Simulation summary

[DFT (LDA)] WS2 (tungsten disulphide) (P63/mmc, hexagonal), (0001) in-plane biaxial strain of -1.5%: calculated Eg^dir = 2.056 eV; vs expt.: WS2 (P63/mmc): smallest direct gap 1.97 eV (roughly, as the A exciton's energy, at an unstated temperature, by spectroscopic ellipsometry, on exfoliated multilayer flakes)
[hybrid DFT (HSE06)] Cd4SSeTe2 (P3m1, trigonal), ordered P3m1 structure with 30% unlike-atom pairs (remark: doubtful: it includes the strain energy of another functional's geometry): energy per atom referenced to the P3m1-ordered phase with 20% unlike pairs = 1.281 meV atom⁻¹